First-principles data

Task: estimate the PET-OMat-S (machine-learned potential) result for Zn2OSe (I-42d, tetragonal).
Answer: atomic volume 17.1 Å3/atom

Task: estimate the BEEF-vdW result for ZnPtIrTa (I-4m2, tetragonal).
Answer: lowest optical phonon frequency at Γ (imaginary shown as negative) 112.0 cm-1

Task: estimate the hybrid DFT (HSE06) result for CrSnInF6 (P3, trigonal).
Answer: maximum site-projected spin moment 2.595 Bohr magnetons

Q: What does DFT (r2SCAN) give for Ni2AuPtSi2 (P3m1, trigonal)?
A: The ρab (phonon-limited, 300 K) is 13.58 micro-ohm cm, the c-axis electron-phonon resistivity at 300 K is 28.30 micro-ohm cm, the λep is 0.446 and the conduction-electron mean free path at 300 K is 8.464 nm.

Task: estimate the rVV10 result for LuSbCl6 (C2, monoclinic).
Answer: harmonic average of the effective mass of holes over crystal directions 2.108 m0, Voigt–Reuss–Hill shear modulus 6.45 GPa, Young's modulus (Voigt–Reuss–Hill average) 16.82 GPa and polycrystalline Poisson's ratio ν (Hill average) 0.303

Task: estimate the hybrid DFT (HSE06) result for V2Li2Se5S (P1, triclinic).
Answer: calculated energy band gap 1.48 eV

Q: What does DFT (r2SCAN) give for WZnAl2 (I-4m2) (+1% biaxial strain in the (001) plane)?
A: The lowest optical phonon frequency at Γ (imaginary shown as negative) is 137.8 cm-1.

Task: estimate the BEEF-vdW result for ZnCaNa2F6 (Fm-3m, cubic).
Answer: calculated energy band gap 4.38 eV

Q: What does DFT (PBEsol) give for Sn4Sr (I4/mmm, tetragonal)?
A: The atomic volume is 30.8 Å3/atom.
Experimentally, Sn4Sr (Cmcm) has a volume of 28.32 Å³/atom (293 K, diffraction).

Task: estimate the DFT (LDA) result for Pt3Rh (I4/mmm, tetragonal).
Answer: electronic density of states near the Fermi level (within about 0.2 eV) 1.897 states/eV per atom and Fermi-surface average of vF 3.465 10⁵ m/s

Task: estimate the PBEsol+DMFT result for SnPdAu (P4/nmm, tetragonal) (on the lattice of AuInSn).
Answer: long-time d-shell moment in the paramagnet (maximum over sites) 0.019 Bohr magnetons, max. d-shell μ_inst 0.650 Bohr magnetons and QP mass enhancement 1.011

Task: estimate the hybrid DFT (HSE06) result for AlAgMg2Ba (I4mm, tetragonal).
Answer: calculated energy band gap 0.00 eV

Task: estimate the DFT (PBEsol) result for TiHfO (P3m1, trigonal).
Answer: lowest optical phonon frequency at Γ (imaginary shown as negative) 126.7 cm-1

Task: estimate the HSEsol result for Zr3MoPd2Si3 (Amm2).
Answer: atomic volume 16.1 Å3/atom

Task: estimate the hybrid DFT (HSE06) result for Zn3PbTeSeS2 (Pm, monoclinic).
Answer: atomic volume 25.6 Å3/atom

Task: estimate the DFT (r2SCAN) result for AlGa6YN8 (P-42m, tetragonal) (remark: without LO-TO splitting).
Answer: highest phonon wavenumber at q = 0 (without LO–TO splitting) 745 cm-1